RuNiCu₅Al in Pmm2; LAK; density of electronic states g(E) within roughly 0.2 eV on either side of the Fermi level: 0.716 states/eV per atom
CrZn12 in Im-3; PET-OMat-S (machine-learned potential) (remark: not the ground state); cell volume per atom: 15.5 Å³/atom
Au2Cu3NiGa2 in Amm2, on the lattice of Au2Cu3NiSn2; HSE12+SOC; density of electronic states g(E) within roughly 0.2 eV on either side of the Fermi level: 0.290 states/eV per atom
ordered CaS₀.₈Se₀.₂ in C2/m; DFT (PBEsol); E_form: -2.17 eV/atom
InGa₃Sb₃As in R3m, -3% uniaxial strain along [11-20]; vdW-DF2; ΔE vs. the undeformed cell: 5.365 meV per atom; σ (uniaxial, tension positive): -1.757 GPa
TaMoAuAl₅ in Pmm2, +1% biaxial strain in the (100) plane, other dimensions held; HSE06 hybrid DFT; density of electronic states g(E) within roughly 0.2 eV on either side of the Fermi level: 0.229 states/eV per atom; ΔE vs. the undeformed cell: 3.181 meV per atom; average in-plane normal stress (+ tensile, − compressive): 3.180 GPa
C₁₂H₄I₄O₂S₄ in P1̄, +1% biaxial strain in the (100) plane, other dimensions held; optPBE-vdW; ΔE vs. the undeformed cell: 0.076 meV per atom; average in-plane normal stress (+ tensile, − compressive): 0.233 GPa
CaNiN in P42/mmc; PBEsol+DMFT; maximum dynamically screened moment of a d shell in the paramagnetic state: 0.186 μ_B; max. d-shell μ_inst: 1.030 μ_B; quasiparticle mass renormalisation: 1.542
CaAgAuSiTe3Se in P1; TASK; average electron effective mass: 0.52 m₀
Co in Fm-3m, -3% uniaxial strain along [001], other dimensions held; HSE06 hybrid DFT; magnetization M: 1.82 μB/atom; vs measured: unstrained Co (Fm-3m): net moment 1.75 μB/atom (extrapolated to 0 K, by extrapolation from cubic alloys)
NbCoSn in P6̄2m; DFT (PBEsol); cell volume per atom: 15.9 Å³/atom; vs measured: NbCoSn (F-43m): volume 17.53 Å³/atom (diffraction)
RhPt₅ in P4/mmm, +3% biaxial strain in the (001) plane; r2SCAN meta-GGA (remark: doubtful); ΔE vs. the undeformed cell: 19.52 meV per atom
Na₆FeS₄ in P6₃mc; PET-OMat-S (machine-learned potential); E_form: -0.94 eV/atom
Co2NiCu2Al5 in Cm; SevenNet-l3i5 (machine-learned potential) (remark: without LO-TO splitting); highest Γ-point phonon frequency: 410 cm^-1
SnC₂N₂Te₂ in P1̄; HSE06 hybrid DFT; theoretical bandgap: 2.29 eV
full-Heusler Co₂FeAl; DFT-LDA; magnetization M: 1.21 μB/atom; vs measured: saturation moment per atom 1.32 μB (L2_1, 4 K)
TbPtAs in F4̄3m; mBEEF; density of electronic states g(E) within roughly 0.4 eV on either side of the Fermi level: 0.781 states/eV per atom; degree of spin polarisation around EF: -93.12 %; maximum local spin moment: 5.857 μ_B
Pb₂ZnS₂Se in Cmc2₁, on the lattice of Cd2ZnS2Se; r2SCAN meta-GGA; average distance from each atom to its closest neighbor: 2.572 Å; average of the 4 shortest interatomic distances from the Pb site: 2.917 Å
AuCrS₂ in P2/c; DFT (PBEsol) (remark: not the ground state); Debye temperature from elastic constants: 275.0 K
Co₂Ag₂Cu₃ in R3m; DFT-LDA; magnetization M: 0.44 μB/atom
KInBiH in P3m1; WC (remark: doubtful: the gap is so narrow that the bands may be crossed or inverted); theoretical lowest direct band-gap energy E_dir: 0.046 eV
CaCu₅AlGa in Cmcm; PET-OMat-S (machine-learned potential); E_form: -0.06 eV/atom
corundum-type Mg₄Ta₂O₉ in P3̄c1, +2% biaxial strain in the (11-20) plane; DFT (PBEsol); mh* (harmonic average over directions): 1.192 m₀; ΔE vs. the undeformed cell: 7.094 meV per atom; average in-plane normal stress (+ tensile, − compressive): 5.425 GPa
Y₂ScInN₄ in Fmmm; GW (G0W0@HSE06); theoretical bandgap: 1.92 eV
AgBGeO4 in I-4; PBEsol+D3(BJ); cell volume per atom: 11.7 Å³/atom
Pd7Al3 in C2/m; MEAM (force field); cell volume per atom: 13.8 Å³/atom
K₂TaAlO₆ in Fm3̄m, -1.5% uniaxial strain along [001]; HISS; density of electronic states g(E) within roughly 0.2 eV on either side of the Fermi level: 0.433 states/eV per atom; ΔE vs. the undeformed cell: 2.202 meV per atom; σ (uniaxial, tension positive): -4.239 GPa
MnCo2Ge in Fm-3m, -3% biaxial strain in the (001) plane; DFT (PBEsol); magnetization M: 1.25 μB/atom; vs measured: unstrained MnCo2Ge (Fm-3m): saturation moment per atom 1.33 μB (bulk)
Fe₂PtAl₃ in P4/mmm; PET-OMat-S (machine-learned potential); E_form: -0.57 eV/atom
Ti₆MoCu in Pmmm; r2SCAN+SOC; cell volume per atom: 16.1 Å³/atom
CdSn₃Se₄ in R3̄m, R3m order with 25% unlike pairs; r2SCAN meta-GGA; density: 6.206 g cm⁻³; average distance from each atom to its closest neighbor: 2.955 Å; a-axis length: 4.216 Å; lattice parameter c: 81.83 Å
Ga₄P₃F₃ in Cm; DFT (PBEsol); theoretical lowest direct band-gap energy E_dir: 1.920 eV